* Heusler NbRu₂Al: r2SCAN mean atomic volume 14.6 Å3/atom [observed: volume 14.43 Å³/atom (diffraction)]
* orthorhombic B₆NP₅ [Pmm2]: HSE06 mean atomic volume 10.5 Å3/atom
* orthorhombic intermetallic Co₂PtNi₂Al₅ [Amm2]: PBEsol mean atomic volume 12.1 Å3/atom
* trigonal FeSb₂O₆ [P3̄1c]: r2SCAN mean atomic volume 11.3 Å3/atom
* rhombohedral cesium indium iodide CsInI₃ [R3̄]: PBEsol mean atomic volume 43.5 Å3/atom
* rhombohedral intermetallic Mn₅CoNi [R3m], (0001) biaxial strain, ε = +2%: r²SCAN+rVV10 mean atomic volume 10.6 Å3/atom
* rhombohedral intermetallic Fe₂ZnSn₄ [R3̄m]: PET-OMat-S (machine-learned potential) (remark: not the ground state) mean atomic volume 20.6 Å3/atom
* monoclinic C₁₀H₆Ga₂F₄N₄ [C2/m], uniaxially strained by +1.5% along [001]: r²SCAN+D3(BJ) mean atomic volume 11.7 Å3/atom
* tetragonal Mg₂HgS₂Te [I4̄m2]: PET-OMat-S (machine-learned potential) mean atomic volume 27.8 Å3/atom
* trigonal Hf₂SnSSe₅ [P3m1], (0001) biaxial strain, ε = +1%: PET-OMAD-S+D3(BJ) (machine-learned potential) mean atomic volume 23.0 Å3/atom
* CO2 [Pbcn], at 2 GPa: LDA mean atomic volume 11.4 Å3/atom [observed: CO2 (Pa-3) at ambient pressure: volume 14.82 Å³/atom (150 K, diffraction)]
* rhombohedral Zr₇C₃N₄ [R3̄m], uniaxially strained by -1% along [112̄0]: PBEsol mean atomic volume 12.2 Å3/atom
* cubic intermetallic TaPt₃ [Pm3̄m], (110) biaxial strain, ε = -1%: SevenNet-0 (machine-learned potential) mean atomic volume 15.9 Å3/atom [observed: unstrained TaPt3 (Pmmn): volume 15.39 Å³/atom (diffraction)]
* monoclinic LiAgHgSnS₃Te [Cc]: r2SCAN mean atomic volume 25.9 Å3/atom
* monoclinic intermetallic AuAg₅ [C2/m], at 16 GPa: EAM (force field) mean atomic volume 15.2 Å3/atom
* HfPtGe [P-62m]: PET-MAD-S 1.6 (machine-learned potential) mean atomic volume 17.0 Å3/atom
* tetragonal uranium cobalt phosphide UCoP₂ [P4/nmm], uniaxially strained by +2% along [001]: PBEsol mean atomic volume 15.2 Å3/atom
* orthorhombic intermetallic WMoRu₅Ag [Amm2], (001) biaxial strain, ε = +0.8%: PET-MAD-S 1.6 (machine-learned potential) mean atomic volume 14.4 Å3/atom
* tetragonal NpAsTe [P4/nmm], uniaxially strained by +3% along [001]: r2SCAN mean atomic volume 26.0 Å3/atom
* orthorhombic Na₂Zn₃Cd₅P₂As₄ [Fmm2]: HSE06 mean atomic volume 23.5 Å3/atom
* C2H12B2N2 [P21/c], at 2 GPa: rVV10 mean atomic volume 6.6 Å3/atom [observed: C2H12B2N2 (P21/c) at ambient pressure: volume 7.55 Å³/atom (100 K, diffraction)]
* trigonal intermetallic NiCuAl₄ [P3m1], (101̄0) biaxial strain, ε = -2%: PBEsol mean atomic volume 13.6 Å3/atom
* triclinic C₁₆H₁₀ZnN₄O₂ [P1̄], uniaxially strained by +2.4% along [100]: HSE06+D3 mean atomic volume 10.0 Å3/atom
* orthorhombic Zn₃STe₂ [C222], P2 ordering: PET-OMat-S (machine-learned potential) mean atomic volume 23.6 Å3/atom